First-principles data

WMoSeTeS2 [#156] / LDA (remark: doubtful: it includes the strain energy of another functional's geometry) / formation energy from the elements: -0.70 eV/atom
eta-AuSn4 (001) surface [#68], 6.7 Å thick layer / GGA-PBE / γ_surf: 0.42 J m⁻²
GaPO4 (100) surface [#82], 4.9 Å thick layer / r²SCAN / calculated minimum direct band gap: 3.626 eV [experiment: bulk GaPO4 (P3121): band gap 7.1 eV]
1T-PtSe2 [P-3m1], sheet, 1 layer / LDA / ionization energy: 5.90 eV
In2SbBi [#99] / PBE+D3(BJ) / density of electronic states g(E) within roughly 0.4 eV on either side of the Fermi level: 0.301 states/eV per atom
anti-CdCl2-type Cs2O (11-20) surface, 8.2 Å thick layer / HSEsol / calculated minimum direct band gap: 1.744 eV [experiment: bulk Cs2O (R-3m): smallest direct gap 2.2 eV (powder, 4.2 K, optical absorption)]
wurtzite InSb (10-10) surface [#186], 4.1 Å thick layer / GGA-PBE / CBM depth below vacuum: 3.75 eV [experiment: InSb (zincblende, F-43m): electron affinity 4.59 eV (298 K)]
EuO (110) surface [#225], 7.0 Å thick layer / GGA-PBEsol / magnetization M: 3.50 μ_B/atom
L10 PdAu / r²SCAN (remark: doubtful) / density of electronic states g(E) within roughly 0.4 eV on either side of the Fermi level: 0.641 states/eV per atom
Sc3Al2InN6 [#25] / SevenNet-l3i5 (machine-learned potential) / maximum zone-centre phonon frequency ω_max of the modelled cell: 689.5 cm-1 / E_mix (ref. ScInN2 and ScAlN2, both Pmm2): 29.11 meV/atom
ZrTiSn2S8 [P2] / PBE+D3(BJ) / cell length a: 5.741 angstrom / b-axis length: 7.261 angstrom / c lattice constant: 6.214 angstrom / mass per unit volume: 4.058 g cm⁻³ / average distance from each atom to its closest neighbor: 2.474 angstrom / conventional unit cell angle β: 90.85 °
BiSb (11-20) surface [#160], 11.1 Å thick layer / rSCAN (remark: doubtful: it includes the strain energy of another functional's geometry) / γ_surf: 0.39 J m⁻²